How well do first-principles methods describe EuCd2As2 (P-3m1)?

### Bulk modulus
| source | value | notes |
|---|---|---|
| r2SCAN+rVV10 | 57.2 GPa | calculated |
| r²SCAN | 54 GPa | calculated |
| measured | 60 GPa | powder, room-temperature synchrotron XRD in neon to 34.6 GPa |

### Lattice constant c
| source | value | notes |
|---|---|---|
| GGA-PBE | 7.253 Å | calculated |
| GGA-PBEsol | 7.078 Å | calculated |
| measured | 7.304 Å | trigonal hP5, 100 K, synchrotron powder XRD |
| measured | 7.327 Å | trigonal layered, powder XRD Rietveld refinement |

### Lattice constant a
| source | value | notes |
|---|---|---|
| GGA-PBE | 4.508 Å | calculated |
| GGA-PBEsol | 4.418 Å | calculated |
| measured | 4.441 Å | trigonal, CaAl2Si2-type, single crystal, 300 K, single-crystal X-ray diffraction |
| measured | 4.441 Å | trigonal P-3m1, powder XRD |
| measured | 4.44 Å | trigonal CaAl2Si2-type, powder XRD |
| measured | 4.44 Å | trigonal CaAl2Si2-type, single crystal, 300 K, single-crystal x-ray diffraction |

### Net moment
| source | value | notes |
|---|---|---|
| LDA (VWN) | 1.391 μB/atom | calculated |
| GGA-PBE | 1.394 μB/atom | calculated |
| DFT-LDA | 1.39 μB/atom | calculated |
| r2SCAN+rVV10 | 1.398 μB/atom | calculated |
| RPBE | 1.399 μB/atom | calculated |
| GGA-PBEsol | 1.395 μB/atom | calculated |
| r²SCAN | 1.397 μB/atom | calculated |
| measured | 1.42 μB | saturation moment per atom, trigonal layered, in a saturating field, 2 K, SQUID magnetisation |
| measured | 1.4 μB | saturation moment per atom, trigonal layered, 4 K, magnetometry |